First-principles data

NbMo2 [Cmcm, orthorhombic], at 6 GPa by r²SCAN => lattice parameter a 3.169 Å, lattice parameter b 13.50 Å, c-axis length 4.478 Å, mass density 9.874 g/cm^3, mean nearest-neighbour distance 2.705 Å, shortest Nb–neighbor distance in the first coordination shell 2.743 Å
AgSnGaF6 [P312, trigonal], at 20 GPa by r²SCAN (remark: doubtful: two programs disagree under PBEsol) => lattice parameter a 5.707 Å, c-axis length 3.785 Å
NbSi3C4 [R3m, rhombohedral] by r²SCAN => lattice parameter a 3.140 Å, c-axis length 31.81 Å, mass density 4.130 g/cm^3, mean nearest-neighbour distance 1.919 Å
CaTi2O4-type MgAl2O4 by r²SCAN => lattice parameter a 2.775 Å, lattice parameter b 9.170 Å, c-axis length 9.372 Å, mass density 3.962 g/cm^3, mean nearest-neighbour distance 1.899 Å, shortest Mg–neighbor distance in the first coordination shell 2.016 Å; vs experimental value: a = 2.798, b = 9.253, c = 9.446 Å (single crystal, single-crystal X-ray diffraction, on the paper's own axes); MgAl2O4 (spinel, Fd-3m): density 3.58 g/cm³
Pb2AlNbO6 [Fm-3m] by r²SCAN => lattice parameter a 7.847 Å, mass density 8.665 g/cm^3, mean nearest-neighbour distance 2.104 Å, shortest Pb–neighbor distance in the first coordination shell 2.774 Å, longest Pb bond length in the first coordination shell 2.774 Å
Sc2ZnIn [P4/mmm] by r²SCAN => lattice parameter a 3.414 Å, c-axis length 6.979 Å, mass density 5.515 g/cm^3, mean nearest-neighbour distance 2.937 Å, shortest Zn–neighbor distance in the first coordination shell 2.894 Å, longest Zn bond length in the first coordination shell 2.894 Å
AsB3O6 [C2, monoclinic] by r²SCAN (remark: doubtful: two programs disagree under PBEsol) => lattice parameter a 6.992 Å, lattice parameter b 5.069 Å
Pb2HgS2Se [P1] by r²SCAN => lattice parameter a 4.285 Å, lattice parameter b 4.498 Å, c-axis length 9.075 Å, mass density 7.636 g/cm^3, mean nearest-neighbour distance 2.664 Å, mean interatomic distance between mercury and its 4 nearest neighbouring atoms 2.645 Å